Computed values

[DFT (r2SCAN)] Sc6Mg2N (space group Fm-3m): volume = 21.2 Å³/atom
[DFT-LDA] L12 Pt3Sn (space group Pm-3m): volume = 15.8 Å³/atom; vs experiment: volume = 16.00 Å³/atom (diffraction)
[DFT (r2SCAN)] beta-strontium disilicide (space group I41/amd, No. 141): volume = 22.7 Å³/atom; vs experiment: volume = 22.63 Å³/atom (diffraction)
[HSE06+D3] Ag2InGaTe2Se2 (space group C2, No. 5): volume = 28.0 Å³/atom
[DFT (r2SCAN)] V4C (space group I41/amd, No. 141): volume = 11.8 Å³/atom
[DFT (r2SCAN)] La4PdSi3 (space group Pmm2, No. 25): volume = 26.1 Å³/atom
[rev-vdW-DF2] AsS2 (space group C2, No. 5): volume = 22.7 Å³/atom
[DFT (PBEsol)] A15 Mo3Ir: volume = 15.1 Å³/atom